Calculations on D022 tantalum trialuminide (16 GPa) with vdW-DF-C09 yield a DOS within ~0.2 eV of E_F of 0.127 states/eV per atom.

With GGA-PBEsol, we obtain for NaLaPb2O6 (Amm2) a lattice parameter a of 8.545 Å, a b lattice parameter of 5.884 Å, a lattice constant c of 5.999 Å, a calculated density of 7.403 g/cm^3 and an average nearest-neighbor distance ⟨d_NN⟩ of 2.188 Å.

Calculations on Zr6GaAl5 (#12) (in the Ti6GaAl5 lattice) with GGA-PBEsol yield a DOS within ~0.4 eV of E_F of 0.646 states/eV per atom.

Calculations on Sr2TiNbO6 (P4/mmm) (+1% biaxial strain in the (001) plane) with GGA-PBEsol yield a lattice strain Δd/d_0 of the (001) planes of -0.510 %.

Calculations on SnZnO2 (#115) with GGA-PBE yield a calculated density of 5.698 g/cm^3, an average nearest-neighbor distance ⟨d_NN⟩ of 2.105 Å, a lattice parameter a of 3.490 Å, a lattice constant c of 5.171 Å and a ⟨d⟩ from the Sn site to its 4 NNs of 2.335 Å.

With r²SCAN, we obtain for rock-salt VC (Fm-3m) (remark: without LO-TO splitting) an ω_max(Γ) of 535 cm-1.

Calculations on HgMg3S3Se (#156) with GGA-PBE yield a C13 of 34.95 GPa, a C33 of 83.19 GPa, a C44 of 15.14 GPa, a Voigt-Reuss-Hill Poisson ratio ν_VRH of 0.348, a polycrystalline longitudinal sound velocity of 4.449 km s⁻¹ and a transverse acoustic velocity v_T in polycrystalline form of 2.146 km s⁻¹.

Calculations on HgZnSn2O6 (R3) (+2.4% biaxial strain in the (0001) plane) with GGA-PBE yield a lattice parameter a of 5.655 Å, a lattice constant c of 14.40 Å, a calculated density of 7.486 g/cm^3, an average nearest-neighbor distance ⟨d_NN⟩ of 2.119 Å, a shortest O–neighbor distance in the first coordination shell of 2.091 Å and a maximum first-shell O–neighbour separation r_max of 2.408 Å.

Calculations on neodymium oxide (#164) with GGA-PBE yield a DOS within ~0.2 eV of E_F of 4.385 states/eV per atom, a spin polarization P close to the Fermi level of 100 % and a maximum local spin moment of 2.986 μB. In experiments on Nd2O3 (P-3m1), the ordered moment is 1.87 μB (for Nd, give or take 0.1, at 0.28 K, by neutron diffraction, on a polycrystal).

Calculations on arsenic trisulfide (#12) with r2SCAN+D4 yield a calculated band gap of 1.00 eV. As measured, As2S3 (amorphous) has an optical gap of 2.3 eV (absorption edge, glass).

With GGA-PBEsol, we obtain for Mo5Si3 (P63/mcm) (remark: doubtful: the average over energy may be far from the value at the Fermi level itself, and can even change the other way) a DOS within ~0.4 eV of E_F of 0.826 states/eV per atom.

Calculations on HfZrN2 (P4/mmm) (+3% biaxial strain in the (100) plane, other dimensions held) with GGA-PBEsol yield an average nearest-neighbor distance ⟨d_NN⟩ of 2.294 Å, a shortest N–neighbor distance in the first coordination shell of 2.294 Å and a maximum first-shell N–neighbour separation r_max of 2.331 Å.

Calculations on Y2GaIn2As (#38) with LAK yield a DOS within ~0.2 eV of E_F of 0.294 states/eV per atom.

With GGA-PBE, we obtain for TaNb2C3 (P-3m1) (-1.6% biaxial strain in the (0001) plane) a lattice strain Δd/d_0 of the (0001) planes of 1.151 %.

With GGA-PBEsol, we obtain for PtNiSi2 (#26) a DOS within ~0.2 eV of E_F of 0.239 states/eV per atom.

Calculations on Zn3InGaO6 (#160) (+3% strain applied along the [0001] axis) with GGA-PBE yield a lattice parameter a of 3.311 Å, a lattice constant c of 43.31 Å, a calculated density of 5.775 g/cm^3, an average nearest-neighbor distance ⟨d_NN⟩ of 2.020 Å, a shortest O–neighbor distance in the first coordination shell of 1.911 Å and a maximum first-shell O–neighbour separation r_max of 2.223 Å.

With GGA-PBE, we obtain for Ga2Al2GeO8 (#12) a shortest O–neighbor distance in the first coordination shell of 1.767 Å and a maximum first-shell O–neighbour separation r_max of 1.964 Å.

Calculations on Au2ZnSnO4 (#164) with GGA-PBE yield a formation energy of -0.69 eV per atom.

Calculations on Mo4Te3 (#166) (+1.6% (0001) biaxial strain, out-of-plane dimension fixed) with GGA-PBE yield an average nearest-neighbor distance ⟨d_NN⟩ of 2.674 Å, a shortest Te–neighbor distance in the first coordination shell of 2.717 Å and a maximum first-shell Te–neighbour separation r_max of 3.360 Å.

Calculations on FeIr (#166) (ε_biax = +3% in the (0001) plane) with r²SCAN yield a calculated band gap of 0.00 eV.

Calculations on Pb2AlTaO6 (P4/mmm) with GGA-PBE (remark: doubtful) yield a m_e* of 0.42 m_0.

With GGA-PBE, we obtain for Mg3Zn2O5 (C2/m) (+0.8% biaxial strain in the (001) plane) a maximum first-shell Mg–neighbour separation r_max of 2.154 Å and a lattice strain Δd/d_0 of the (001) planes of -0.605 %.

Calculations on ThInTe (P4/nmm) with PET-OMat-S (machine-learned potential) yield a formation energy of -0.81 eV per atom.

With GGA-PBEsol, we obtain for L10 TiGa (remark: without LO-TO splitting) an ω_max(Γ) of 272 cm-1.